Calculated properties

According to PBEsol, Sc4AuAg3 (P4/mmm) has an incompressibility of 98 GPa.

According to PET-OMAD-S (machine-learned potential), SrCaLi2Sn2 (P-3m1) has a mean atomic volume of 26.0 Å^3/atom.

According to r2SCAN, Rb2BeO2 (Ibam) (remark: without LO-TO splitting) has a maximum zone-center phonon frequency (no LO-TO splitting) of 784 1/cm.

According to r2SCAN, MgCdHg4Te6 (P3m1) (+0.5% biaxial strain in the (0001) plane) has a strain energy Es of 0.411 meV per atom and an average in-plane stress (tensile positive) of 0.360 GPa.

At the PBEsol level, La2B (R-3m) shows a DOS near EF (about ±0.2 eV) of 1.063 states/eV per atom and a ⟨vF⟩ of 3.292 10⁵ m/s.

At the PBEsol level, MgIrZn2 (I4/mmm) shows a ⟨ρλ⟩ (orientational average) of 10.64 10⁻¹⁶ Ω m², a ρλ figure of merit for basal-plane transport of 11.06 10⁻¹⁶ Ω m², a (ρλ)_c of 9.905 10⁻¹⁶ Ω m², a Poisson's ratio (Voigt–Reuss–Hill average) of 0.322, a polycrystalline longitudinal sound velocity of 4.562 km/s and a S-wave velocity of the polycrystalline material of 2.338 km/s.

At the PBEsol level, Au (Cmcm) shows a mean atomic volume of 17.0 Å^3/atom. In experiments on Au (Fm-3m), the volume is 16.88 Å³/atom (293 K, diffraction).

At the r²SCAN+rVV10 level, Ca2NiPtGa (Imm2) (3 GPa) shows a mean atomic volume of 19.2 Å^3/atom.